Computed values

Compound  Symmetry  System  experimental value  Method  Remark  Result
Ga3 In1 O6  R3, rhombohedral  -1.6% biaxial strain in the (0001) plane  In0.5Ga1.5O3 (alloy, monoclinic beta-Ga2O3 type (dominant), C2/m): band gap = 4.55 eV (film)  PBE0@PBE  -  calculated bandgap energy 4.72 eV
B2 Co1 Mn1 Ni2  Fmm2, orthorhombic  -  -  GGA-PBE  -  D(E) averaged from about 0.2 eV below to about 0.2 eV above EF 0.855 states/eV per atom; spin polarization near EF -0.05 %; largest single-site spin moment (m_max) 2.073 μ_B
Bi1 Cs2 I6 Na1  Fm-3m, cubic  +0.75% biaxial strain in the (111) plane  -  GGA-PBE  -  cell volume per atom 49.4 Å^3/atom
Bi1 Fe2 O6 Ti1  R3, rhombohedral  -  -  HSE  not the ground state  magnetic moment per atom 0.90 μ_B/atom
Au2 Bi1 Sb1 Se4  Cc, monoclinic  on the lattice of Au2BiSbS4  -  r²SCAN+rVV10  -  hole effective mass mh* harmonically averaged over directions 0.719 m0
As1 Ga3 P2  P3m1, trigonal  -  -  GGA-PBEsol  without LO-TO splitting  ω_max(Γ) 366 1/cm
Br1 Cl1 Tl2  P4/mmm, tetragonal  -  -  WC  -  lowest ω_opt(Γ) (< 0 if imaginary) 24.70 1/cm
Al2 Cu1 Ir1  P4/mmm, tetragonal  -1% biaxial strain in the (100) plane  -  PET-OMat-S (machine-learned potential)  -  cell volume per atom 13.4 Å^3/atom
WMoS4  P-3m1  -0.5% biaxial strain in the (0001) plane  -  PBE+D3(BJ)  -  lattice parameter a 3.136 Å; lattice parameter c 24.27 Å; theoretical density 6.555 g/cc; average distance from each atom to its closest neighbor 2.400 Å; shortest W–X distance (X in the first shell) 2.404 Å; largest W–ligand distance in the first coordination shell 2.404 Å
As1 Co2 Cu1  Pnma, orthorhombic  -  -  GGA-PBE  -  magnetic moment per atom 0.00 μ_B/atom
B1 N1 O2  Pmm2, orthorhombic  on the lattice of BC2N  -  AM05  -  D(E) averaged from about 0.2 eV below to about 0.2 eV above EF 0.199 states/eV per atom; average Fermi velocity 3.144 10⁵ m/s
ZrSiO4 (zirconium silicate)  P-4m2, tetragonal  -  -  HSE06@PBE  -  calculated lowest direct bandgap 4.131 eV
Bi2 Ge1 Se2 Te2  Imm2, orthorhombic  -  -  PET-OMAD-S (machine-learned potential)  without LO-TO splitting  ω_max(Γ) 202 1/cm
Ba1 O6 Pb1 Zr2  Pmm2, orthorhombic  -  -  RPBE  doubtful: it includes the strain energy of another functional's geometry  formation energy from the elements -2.70 eV atom⁻¹
C6 Si5 Sn1  C2, monoclinic  at 10 GPa  -  PET-OMat-S (machine-learned potential)  -  cell volume per atom 10.8 Å^3/atom
Co1 Ni1 O6 Ti2  R3, rhombohedral  -  -  MACE-MPA-0 (machine-learned potential)  -  bulk modulus B 179 GPa
Ga2 In1 N3  P-3m1, trigonal  -  -  GGA-PBEsol  -  theoretical density 7.857 g/cc; average distance from each atom to its closest neighbor 2.159 Å; lattice parameter a 3.085 Å; lattice parameter c 7.596 Å; ⟨dNN⟩ (Ga site, 6-fold coordination) 2.141 Å
WMoGeSi3  Cm  -  -  rSCAN  -  D(E) averaged from about 0.2 eV below to about 0.2 eV above EF 0.077 states/eV per atom
Ga1 Ni2 O4  Fd-3m, cubic  -  -  r²SCAN  -  magnetic moment per atom 0.43 μ_B/atom
O6 Sr1 Ti2 Zr1  P4/mmm, tetragonal  at 8 GPa  -  GGA-PBE  -  D(E) averaged from about 0.2 eV below to about 0.2 eV above EF 0.491 states/eV per atom
Al1 Ga1 In2 N4  P3m1, trigonal  P3m1 order with 20% unlike pairs  -  LDA  doubtful: it includes the strain energy of another functional's geometry  E − E(P3m1 order, 40% unlike pairs) 1.025 meV/atom
Al1 Fe3 Ge1 Mo3  Pm, monoclinic  +1.6% biaxial strain in the (010) plane  -  GGA-PBE  -  largest Fe–ligand distance in the first coordination shell 2.910 Å; relative change in the (010) interplanar spacing -1.090 %
n = 2 Ruddlesden–Popper Sr3Ti2O7  -  +2% biaxial strain in the (001) plane  -  rigid-ion Morse (force field)  -  E(ε) − E(0) 6.494 meV/atom; average of the two in-plane principal stresses (tension taken as positive) 3.817 GPa
thortveitite-type cadmium pyroarsenate  -  -  a = 6.945, b = 9.037, c = 4.853 Å (X-ray diffraction, on the paper's own axes)  GGA-PBE  -  lattice parameter a 7.114 Å; unit-cell parameter b 9.216 Å; lattice parameter c 4.951 Å; theoretical density 5.095 g/cc; average distance from each atom to its closest neighbor 1.815 Å; angle between the a and c axes of the conventional cell 102.2 deg
Hf4S3Te3Se2  -  sheet, +1% biaxial strain in its plane  -  GGA-PBEsol  -  electron work function 5.00 eV
SnGeC14  P-4m2  +1% biaxial strain in the (001) plane  -  r²SCAN  -  cell volume per atom 7.8 Å^3/atom
Al4 Co1 Cu1  P4/mmm, tetragonal  on the lattice of IrCuAl4  -  GGA-PBEsol  -  D(E) averaged from about 0.2 eV below to about 0.2 eV above EF 0.534 states/eV per atom
B6 Co1 Fe5  Amm2, orthorhombic  -  -  PET-OMat-S (machine-learned potential)  without LO-TO splitting  ω_max(Γ) 762 1/cm
Ge2 Ni1 Pt1  Pmc21, orthorhombic  -2.4% uniaxial strain along [010]  -  GGA-PBEsol  -  D(E) averaged from about 0.2 eV below to about 0.2 eV above EF 0.262 states/eV per atom; E(ε) − E(0) 3.935 meV/atom; uniaxial stress (tension positive) -3.437 GPa
B1 Ca3 O3 P1  P63/mmc, hexagonal  -  -  GGA-PBEsol  -  GH 46.52 GPa; VRH Young's modulus 114.3 GPa; elastic stiffness constant C11 165.7 GPa; elastic stiffness constant C12 45.88 GPa; elastic stiffness constant C13 31.80 GPa
Cd5 S4 Se1  R3m, rhombohedral  -  -  GGA-PBE  -  electron effective mass 0.10 m0
breithauptite (nickel antimonide)  -  -  -  GGA-PBEsol  without LO-TO splitting  ω_max(Γ) 263 1/cm